Computed values

| formula | space group | case | theory | remark | result | expt. |
|---|---|---|---|---|---|---|
| NiCu$_7$ | P2/m, #10 | neutral Cu vacancy defect (site 3 of 5), periodic cell with 32 atoms | HSE03 | - | electronic DOS in a window of about ±0.4 eV centered on the Fermi energy 0.299 states/eV per atom | - |
| Sc$_5$Ru$_4$Rh | P4/mmm, #123 | substitutional Zr impurity at the Sc site (site 2 of 3), 1/20 substitution | GGA-PBEsol | - | electronic DOS in a window of about ±0.4 eV centered on the Fermi energy 0.746 states/eV per atom | - |
| HfTi$_3$Ni$_3$Si$_5$ | Pm, #6 | neutral Ti vacancy defect (next to 4 Ni, 6 Si and 2 Ti), periodic cell with 24 atoms | GGA-PBEsol | - | electronic DOS in a window of about ±0.4 eV centered on the Fermi energy 0.623 states/eV per atom | - |
| Au$_7$In$_2$Ga$_2$ | C2/m, #12 | - | r²SCAN | doubtful: it relaxed to a cell whose proportions differ from the given one's by over 8% | electronic DOS in a window of about ±0.4 eV centered on the Fermi energy 0.247 states/eV per atom; G$_{VRH}$ 22.68 GPa; VRH Young's modulus 62.85 GPa; Poisson's ratio (Voigt–Reuss–Hill average) 0.386; v$_L$ (polycrystal) 3.040 km s⁻¹; polycrystalline shear wave velocity 1.310 km s⁻¹ | - |
| Ba$_4$Ru$_3$O$_{10}$ | Cmce, #64 | - | r²SCAN | - | electronic DOS in a window of about ±0.4 eV centered on the Fermi energy 0.324 states/eV per atom; near-E$_F$ spin polarization -54.55 %; highest spin magnetic moment among all atomic sites 1.070 μB | ordered moment 1 μB (for Ru, neutron powder diffraction) |
| In$_3$N$_2$P | Cmc2$_1$, #36 | substitutional Cd impurity at the In site (site 3 of 3), 1/12 substitution | GGA-PBEsol | - | electronic DOS in a window of about ±0.4 eV centered on the Fermi energy 0.122 states/eV per atom | - |
| MoCuAl$_2$ | Cmmm, #65 | neutral Mo vacancy defect, periodic cell with 32 atoms | GGA-PBEsol | - | electronic DOS in a window of about ±0.4 eV centered on the Fermi energy 0.373 states/eV per atom | - |
| Mg3Pt3Al2 | P63/mcm | neutral Al vacancy, 32-atom cell | GGA-PBEsol | - | electronic DOS in a window of about ±0.4 eV centered on the Fermi energy 0.403 states/eV per atom | - |
| Zr4CuGa | I422 | neutral Zr-on-Ga antisite, 24-atom cell | r2SCAN+SOC | - | electronic DOS in a window of about ±0.4 eV centered on the Fermi energy 0.939 states/eV per atom | - |
| MgPd$_3$In$_3$ | R$\bar{3}$m, #166 | substitutional Ag impurity at the In site, 1/12 substitution | HSE | - | electronic DOS in a window of about ±0.4 eV centered on the Fermi energy 0.321 states/eV per atom | - |
| Ag$_5$Cu$_6$Al | Cm, #8 | neutral Cu vacancy defect (site 5 of 6), periodic cell with 36 atoms | r²SCAN | - | electronic DOS in a window of about ±0.4 eV centered on the Fermi energy 0.281 states/eV per atom | - |
| Ti$_4$WIn$_3$ | P4/mmm, #123 | - | DFT-LDA | - | electronic DOS in a window of about ±0.4 eV centered on the Fermi energy 0.812 states/eV per atom | - |
| CaZrMn$_4$Si$_4$ | P4/mmm, #123 | substitutional Pb impurity at the Si site (site 2 of 2), 1/16 substitution | DFT-LDA | - | electronic DOS in a window of about ±0.4 eV centered on the Fermi energy 0.574 states/eV per atom; total magnetization of the cell 31.34 μB; highest spin magnetic moment among all atomic sites 2.236 μB | - |
| Cu$_8$In$_3$Sn | Cm, #8 | neutral In vacancy defect (next to 12 Cu, 1 In and 3 Sn), periodic cell with 36 atoms | HISS | - | electronic DOS in a window of about ±0.4 eV centered on the Fermi energy 0.227 states/eV per atom | - |
| NbV5Ni2 | P-4m2 | - | GGA-PBEsol | - | electronic DOS in a window of about ±0.4 eV centered on the Fermi energy 1.309 states/eV per atom; G$_{VRH}$ 96.41 GPa; VRH Young's modulus 251.1 GPa; highest Gamma-point phonon wavenumber of the calculated cell 341.5 cm-1; mixing energy relative to V$_3$Ni and Nb$_3$Ni in the Pm$\bar{3}$n structure 31.83 meV atom⁻¹; Poisson's ratio (Voigt–Reuss–Hill average) 0.302 | - |
| Hf$_3$ZrIn$_4$N$_8$ | I4mm, #107 | - | GGA-PBEsol | - | electronic DOS in a window of about ±0.4 eV centered on the Fermi energy 0.200 states/eV per atom; mixing energy relative to HfInN$_2$ and ZrInN$_2$ in the P4/nmm structure -0.755 meV atom⁻¹ | - |
| SrAg$_4$ | I4/mmm, #139 | - | MS1 | - | electronic DOS in a window of about ±0.4 eV centered on the Fermi energy 0.345 states/eV per atom | - |
| Ti$_4$Ta$_4$C$_7$N | I$\bar{4}$2m, #121 | intermediate pair | HSE | - | electronic DOS in a window of about ±0.4 eV centered on the Fermi energy 0.241 states/eV per atom | - |
| ScPd$_4$As$_2$ | P4$_2$/mnm, #136 | - | rMS-RPBEl | - | electronic DOS in a window of about ±0.4 eV centered on the Fermi energy 0.562 states/eV per atom | - |
| Ba$_2$Au$_4$AgGa$_3$ | P$\bar{4}$m2, #115 | substitutional Ge impurity at the Ga site (4-fold site), 1/12 substitution | HSE | - | electronic DOS in a window of about ±0.4 eV centered on the Fermi energy 0.414 states/eV per atom | - |
| Sc2CrIr5B2 | P4/mbm | O substituting for B, 1 in 8 | r²SCAN | - | electronic DOS in a window of about ±0.4 eV centered on the Fermi energy 0.411 states/eV per atom; near-E$_F$ spin polarization 38.84 %; total magnetization of the cell 9.538 μB; highest spin magnetic moment among all atomic sites 2.605 μB | - |
| MnCr$_2$WO$_8$ | Cmmm, #65 | neutral O vacancy defect (next to 2 Cr and 1 Mn), periodic cell with 24 atoms | GGA-PBEsol | not the ground state | electronic DOS in a window of about ±0.4 eV centered on the Fermi energy 0.424 states/eV per atom; near-E$_F$ spin polarization 46.69 %; total magnetization of the cell 18.01 μB; highest spin magnetic moment among all atomic sites 3.168 μB | - |
| rock-salt YP | Fm-3m | S substituting for P, 1 in 16 | GGA-PBEsol | - | electronic DOS in a window of about ±0.4 eV centered on the Fermi energy 0.130 states/eV per atom | - |
| VNiGa | I4mm, #107 | neutral Ni vacancy defect, periodic cell with 27 atoms | HSE | - | electronic DOS in a window of about ±0.4 eV centered on the Fermi energy 0.460 states/eV per atom | - |